DFT results

1. Bi₂Pd₂Ba (space group P4/nmm): r2SCAN meta-GGA spin polarization of the current (negative for minority spin) 0.0 %, lowest plasma frequency ωp along any direction 1.74 eV, largest principal value of the plasma frequency tensor 4.51 eV, ρλ 18.7 10⁻¹⁶ Ω m², (ρλ)_min (best transport axis) 13.7 10⁻¹⁶ Ω m², ρ × λ (worst-case axis) 71.7 10⁻¹⁶ Ω m²
2. RuNbAs (space group F4̄3m), temperature: 300: Boltzmann equation in r2SCAN average κL (r2SCAN, 300 K) 38.4 W m⁻¹ K⁻¹
3. MnS (space group P6₃mc): HSE06 hybrid DFT volume per atom 22.2 Å^3/atom; vs measured: MnS (F-43m): volume 21.95 Å³/atom (diffraction)
4. Na2C2 (space group I41/acd): r2SCAN meta-GGA theoretical Kane energy EP of the lowest direct interband transition 0.02 eV
5. In2SeS (space group R-3m): DFT (PBE) total magnetic moment per atom 0.00 μB per atom
6. Ga₂Li₃ (space group R3̄m): linear response in r2SCAN λep 0.37
7. zinc-blende CdS (space group F-43m): HSE06 hybrid DFT volume per atom 25.5 Å^3/atom; vs measured: volume 24.81 Å³/atom (diffraction)
8. ordered Mg₀.₇₅Zn₀.₂₅O (space group I4/mmm), start: r²SCAN: GW (G₀W₀@r2SCAN) theoretical band-gap energy 5.34 eV
9. BaSnTe2 (space group R-3m): DD-RSH-CAM with spin-orbit coupling theoretical band-gap energy 1.67 eV
10. ZrCl₂F (space group Cmcm): r2SCAN+D4 E_f -2.56 eV/atom
11. IrBaAs (space group P6̄m2): r2SCAN meta-GGA total magnetic moment per atom 0.00 μB per atom
12. Pr₆O₈Se (space group P3̄1m): a symmetry test for piezoelectricity max. harvester FoM e31,f²/ε 0.0 GPa, hydrostatic piezoelectric coefficient dh 0.0 pC/N, largest shear component of the piezoelectric tensor dij 0.0 pC/N, max. thickness-shear k² 0.0 %
13. PdBr₂ (space group Pnnm): HSE06+D3 theoretical band-gap energy 1.81 eV
14. Mg₂BaSb₂ (space group P3̄m1): r2SCAN+rVV10 minimum optical phonon frequency at q = 0 73 cm⁻¹, highest zone-centre vibrational frequency including the LO shift 265 cm⁻¹, mean polar phonon frequency 117 cm⁻¹
15. Sb₂Po₂Se (space group R3̄m): r2SCAN with spin-orbit coupling E_inv (r2SCAN, negative for inverted bands) -0.84 eV
16. ordered Sr₀.₅Ca₀.₅S (space group R3̄m): HSE06 hybrid DFT E_f -2.32 eV/atom